Calculated properties

With PET-MAD-S 1.6+D3(BJ) (machine-learned potential), we obtain for InS (C2/m) (+1% biaxial strain in the (001) plane) (remark: without LO-TO splitting) a highest zone-center phonon frequency of 300 cm⁻¹. In the lab, unstrained InS (Pnnm) shows a highest zone-centre phonon of 317.6 cm⁻¹ (single crystal, 300 K, Raman scattering).
With DFT-PBEsol, we obtain for ScGa2Y3N6 (Cm) a density of 5.048 g/cm³, a mean distance to the nearest neighbour of 2.058 Å, a lattice constant a of 12.19 Å, a lattice constant b of 3.565 Å, a lattice constant c of 8.165 Å and a β of the conventional cell of 97.09 °.
With DFT-PBE, we obtain for In2NAs (Pmn21) (+2.4% biaxial strain in the (001) plane) a mean in-plane stress, positive in tension of 2.906 GPa.
Calculations on Mo3HfS8 (P-6m2) with DFT (LDA) yield a density of states within about 0.4 eV of the Fermi level of 0.117 states/eV per atom.